formula & symmetry & functional & cell volume per atom [A^3/atom] & observed \\
\hline
MgCd7Zn8Se8S8 & P1, no. 1 & DFT (r2SCAN) & 23.8 & - \\
Zn6VO4(PO4)3 & P1, no. 1 & DFT (r2SCAN) & 12.9 & - \\
Mn6Si2B & P-62m, no. 189 & DFT (PBEsol) & 10.3 & - \\
grattarolaite (Fe3O3(PO4)) & R3m & DFT (r2SCAN) & 11.5 & volume 11.54 Å³/atom (diffraction) \\
Al2GeS & I-42d & r2SCAN+rVV10 & 21.7 & - \\
KAu2Cd4 & P4_2/mnm, no. 136 & DFT (PBEsol) & 22.8 & - \\
KTl2BSe3 & P21/m & r2SCAN+rVV10 & 27.5 & - \\
Bi2O2Se & I4/mmm, no. 139 & r2SCAN+D4 & 18.4 & volume 18.49 Å³/atom (diffraction) \\
1T-Nb2CS2 & - & vdW-DF-cx & 15.7 & volume 15.82 Å³/atom (diffraction) \\
Y8ScAl7O24 & P-1, no. 2 & r2SCAN0 & 10.3 & - \\
BaCu10P4 & C2/m & DFT (PBEsol) & 13.8 & - \\
Ba5Sr4Ca4 & I4/m & r2SCAN+rVV10 & 54.9 & - \\
Nd3Ni2Ga3 & Cmcm, no. 63 & DFT (r2SCAN) & 20.9 & - \\
Tl8ZnSn7P8S32 & P1, no. 1 & HSEsol & 24.6 & - \\
MgZrN2 & R-3m, no. 166 & hybrid DFT (HSE06) & 11.4 & - \\
Cd31FeO16Te16 & C2, no. 5 & DFT (r2SCAN) & 23.6 & - \\
Zn2SeS & P-4m2 & DFT (r2SCAN) & 21.1 & - \\
Ti6AlC4 & Cmcm, no. 63 & DFT (r2SCAN) & 12.1 & - \\
CuHg2GaTe4 & I-42m, no. 121 & r2SCAN+rVV10 & 30.6 & - \\
NaPaO3 & Pnma & r2SCAN+rVV10 & 14.3 & - \\
FePd6Au & P4/mmm, no. 123 & DFT (r2SCAN) & 15.0 & - \\
BaGeF6 & R-3m, no. 166 & r2SCAN+U & 13.8 & volume 13.63 Å³/atom (diffraction) \\
Fe3Ni6Ga & Cmmm, no. 65 & DFT (r2SCAN) & 11.2 & - \\
CrVO4-type TiPO4 & Cmcm, no. 63 & r2SCAN+U & 11.3 & volume 11.09 Å³/atom (diffraction) \\
Cd2Ge2SbP3 & C2, no. 5 & r2SCAN+rVV10 & 24.2 & - \\
Ce5Ga2Ge & I4/mcm, no. 140 & DFT (r2SCAN) & 26.9 & - \\
Sc4In2N & I4/mmm, no. 139 & r2SCAN+rVV10 & 20.4 & - \\
Pt3Sn2OsTe6 & P-3m1 & r2SCAN+rVV10 & 24.7 & - \\
Sc4GeTe3 & P6_3/mmc, no. 194 & DFT (r2SCAN) & 24.6 & - \\
Rb2TiO3 & Cmce, no. 64 & DFT (r2SCAN) & 19.9 & - \\
SbS7F48 & Im-3m & rev-vdW-DF2 & 15.3 & - \\
Sc2TeS2 & Fddd, no. 70 & DFT (r2SCAN) & 24.4 & - \\